Calculated properties

HSE06 predicts that In3GaP2Sb2 in Pmm2 has a theoretical direct band gap of 0.442 eV. B3PW91 gives TlAlS2 in I-4m2 a theoretical direct band gap of 3.334 eV. HSE06 gives trigonal Cs2LiIrCl6 in P-3m1 a theoretical direct band gap of 3.642 eV. In the lab, unstrained SiO2 (P42/mnm) shows an optical gap of 8.75 eV (single crystal, 290 K, optical absorption threshold). HISS predicts that moganite (SiO2) (+1.5% biaxial strain in the (010) plane) has a theoretical direct band gap of 8.952 eV. DD-r2SCANH predicts that rhombohedral ZnHOF in R3m (started as Cm) has a theoretical direct band gap of 7.609 eV. PBEsol+D3(BJ)+SOC gives hexagonal LiCdSb in P6_3mc (remark: doubtful: the gap is so narrow that the bands may be crossed or inverted) a theoretical direct band gap of 0.070 eV. Experiment gives PbSe0.5Te0.5 (alloy, Fm-3m) a band gap of 0.3 eV (300 K, optical gap). HSE06 gives Pb2SeTe in Pmmn a theoretical direct band gap of 0.879 eV. HSE06 predicts that Sn2SeTe in R-3m (on the lattice of Pb2SeTe) has a theoretical direct band gap of 0.280 eV. RS-DDH predicts that hexagonal ZrS2 in P6_3mc (-3% biaxial strain in the (0001) plane) has a theoretical direct band gap of 2.281 eV. DD-RSH-CAM+SOC gives orthorhombic In2SiO5 in Cmcm a theoretical direct band gap of 5.244 eV. r2SCANh gives tetragonal Hg5Zn2S7 in I-4m2 a theoretical direct band gap of 0.892 eV. HSE06 predicts that rhombohedral SrBi2HfO6 in R3 has a theoretical direct band gap of 4.375 eV.